monoclinic Sn₂Ge₃S₂Te₃ (space group Cm, #8), -0.8% [010] uniaxial strain by DFT (r2SCAN) → a 7.758 angstrom, length of lattice vector b 4.127 angstrom, c 17.04 angstrom, volumetric mass density 5.518 g/cc, average nearest-neighbour interatomic distance 2.711 angstrom, minimum first-shell distance around Sn 2.717 angstrom
tetragonal Cd₂SSe (space group P4̄m2, #115), -2.4% (001) biaxial strain by DFT (PBE) → a 4.175 angstrom, c 6.248 angstrom, volumetric mass density 5.122 g/cc, average nearest-neighbour interatomic distance 2.586 angstrom, minimum first-shell distance around Cd 2.565 angstrom, d_max from Cd to its first coordination shell 2.651 angstrom
rhombohedral Ni₃Cu₃Sn₂ (space group R3m, #160), at 4.5 GPa by DFT (r2SCAN) → a 4.173 angstrom, c 20.54 angstrom, volumetric mass density 9.715 g/cc, average nearest-neighbour interatomic distance 2.534 angstrom, minimum first-shell distance around Cu 2.520 angstrom, d_max from Cu to its first coordination shell 2.980 angstrom
K2HfF6 (space group C2/c), -1% biaxial strain in the (001) plane by DFT (PBEsol) → a 6.451 angstrom, length of lattice vector b 11.29 angstrom, c 6.893 angstrom, volumetric mass density 4.906 g/cc, average nearest-neighbour interatomic distance 2.190 angstrom, minimum first-shell distance around Hf 2.022 angstrom; vs experiment: K2HfF6 (C2/c): a = 6.592, b = 11.485, c = 6.91 Å (diffraction, on the paper's own axes); unstrained K2HfF6 (C2/c): density 4.76 g/cm³
tetragonal CaSrHf₂O₆ (space group P4/mmm, #123), at 2.5 GPa by DFT (PBEsol) → a 4.058 angstrom, c 8.114 angstrom, volumetric mass density 7.217 g/cc, average nearest-neighbour interatomic distance 2.191 angstrom, minimum first-shell distance around Hf 2.013 angstrom, d_max from Hf to its first coordination shell 2.045 angstrom
monoclinic TaPt₃Se₈ (space group P2/m, #10) by PBE+D3(BJ) → a 5.396 angstrom, length of lattice vector b 3.690 angstrom, c 12.66 angstrom, volumetric mass density 9.207 g/cc, average nearest-neighbour interatomic distance 2.537 angstrom, conventional unit cell angle β 90.50 deg
orthorhombic HfTi₂N₃ (space group Immm, #71), -2.4% [100] uniaxial strain by DFT (PBE) → a 3.014 angstrom, length of lattice vector b 4.374 angstrom, c 9.337 angstrom, volumetric mass density 8.534 g/cc, average nearest-neighbour interatomic distance 2.136 angstrom, minimum first-shell distance around Ti 2.110 angstrom
Sr2ZrNbO6 (space group P4/mmm) by DFT (PBE) → a 5.823 angstrom, c 4.118 angstrom, volumetric mass density 5.415 g/cc, average nearest-neighbour interatomic distance 2.210 angstrom
monoclinic SnSi₂O₆ (space group C2, #5), -0.8% (001) biaxial strain by DFT (PBE) → a 9.281 angstrom, length of lattice vector b 4.921 angstrom, c 5.781 angstrom, volumetric mass density 3.408 g/cc, average nearest-neighbour interatomic distance 1.676 angstrom, minimum first-shell distance around O 1.638 angstrom
trigonal WMoSeTe₃ (space group P3m1, #156), -1.5% (0001) biaxial strain by rev-vdW-DF2 → a 3.425 angstrom, c 13.91 angstrom, volumetric mass density 8.714 g/cc, average nearest-neighbour interatomic distance 2.666 angstrom, minimum first-shell distance around Te 2.719 angstrom, d_max from Te to its first coordination shell 2.723 angstrom
tetragonal SrBeTiPb₂ (space group P4/nmm, #129), +1.5% (001) biaxial strain by DFT (PBE) (remark: doubtful) → a 4.686 angstrom, c 11.46 angstrom, minimum first-shell distance around Pb 2.585 angstrom, (001) out-of-plane strain -1.228 %
CdZn5Se3Te3 (space group P3m1) by DFT (PBEsol) → a 4.170 angstrom, c 20.73 angstrom, volumetric mass density 5.632 g/cc, average nearest-neighbour interatomic distance 2.519 angstrom
orthorhombic K₇VSb₄ (space group Pmn2₁, #31) by DFT (PBE) → a 10.92 angstrom, length of lattice vector b 9.664 angstrom, c 8.831 angstrom
tetragonal Pb₃ZrTi₂O₉ (space group P4mm, #99), +1.5% (001) biaxial strain by DFT (PBEsol) → a 4.013 angstrom, c 12.30 angstrom, volumetric mass density 7.986 g/cc, average nearest-neighbour interatomic distance 2.057 angstrom, minimum first-shell distance around Pb 2.504 angstrom, d_max from Pb to its first coordination shell 2.863 angstrom
orthorhombic Sc₂Mo₂MnGe₃ (space group Ibam, #72) by DFT (PBE) → a 10.01 angstrom, length of lattice vector b 10.22 angstrom, c 5.070 angstrom
NaLiNbO2 (space group P3m1), at 7.5 GPa by DFT (PBE) → a 2.880 angstrom, c 8.129 angstrom, volumetric mass density 4.404 g/cc, average nearest-neighbour interatomic distance 2.083 angstrom, minimum first-shell distance around O 1.916 angstrom, d_max from O to its first coordination shell 2.263 angstrom
rhombohedral PbSiP₂ (space group R3m, #160), at 4 GPa by PBE+D3(BJ) (remark: doubtful: the k-mesh, or the interpolation on it, may be too coarse) → a 3.599 angstrom, c 24.25 angstrom, volumetric mass density 5.444 g/cc, average nearest-neighbour interatomic distance 2.323 angstrom, minimum first-shell distance around Pb 2.632 angstrom, d_max from Pb to its first coordination shell 2.632 angstrom
rhombohedral Ta₂Mo₂O₁₁ (space group R3̄m, #166), at 2 GPa by PBE+D3(BJ) → a 5.666 angstrom, c 24.12 angstrom, volumetric mass density 5.422 g/cc, average nearest-neighbour interatomic distance 1.808 angstrom, minimum first-shell distance around O 1.709 angstrom, d_max from O to its first coordination shell 1.911 angstrom; vs experiment: Ta2Mo2O11 (R-3m) at ambient pressure: a = 5.625, c = 25.151 Å (296 K, powder X-ray diffraction)
ZrMoSe₄, two-dimensional (2D) nanosheet, +0.5% in-plane uniaxial strain perpendicular to the shortest lattice vector by DFT (PBEsol) (remark: doubtful: the cell may not be fully relaxed) → a 3.424 angstrom, average nearest-neighbour interatomic distance 2.569 angstrom, out-of-plane distance between the outermost atoms 3.467 angstrom, minimum first-shell distance around Zr 2.636 angstrom, d_max from Zr to its first coordination shell 2.723 angstrom, transverse in-plane strain ε_trans -0.101 %
tetragonal Zr₅CoSb₉ (space group P4/n, #85) by DFT (PBE) → a 8.905 angstrom, c 8.784 angstrom
monoclinic HfTa₂Nb₃C₆ (space group Cm, #8), -1.5% (100) biaxial strain by DFT (PBEsol) → a 16.55 angstrom, length of lattice vector b 3.112 angstrom, c 5.393 angstrom, volumetric mass density 11.26 g/cc, average nearest-neighbour interatomic distance 2.208 angstrom, minimum first-shell distance around Ta 2.198 angstrom
Sr2HfRuO6 (space group C2/m) by DFT (PBE) → a 9.866 angstrom, length of lattice vector b 5.698 angstrom, c 5.736 angstrom, volumetric mass density 6.959 g/cc, average nearest-neighbour interatomic distance 2.124 angstrom, conventional unit cell angle β 125.4 deg
monoclinic MnFeGa₂F₁₀ (space group C2/m, #12), +3% (001) biaxial strain by DFT (PBE) → a 10.37 angstrom, length of lattice vector b 3.901 angstrom, c 9.706 angstrom, volumetric mass density 3.791 g/cc, average nearest-neighbour interatomic distance 1.921 angstrom, minimum first-shell distance around Fe 1.916 angstrom
monoclinic EuHfCu₇ (space group C2/m, #12) by PBE+U → a 4.997 angstrom, length of lattice vector b 8.623 angstrom, c 12.86 angstrom, conventional unit cell angle β 97.90 deg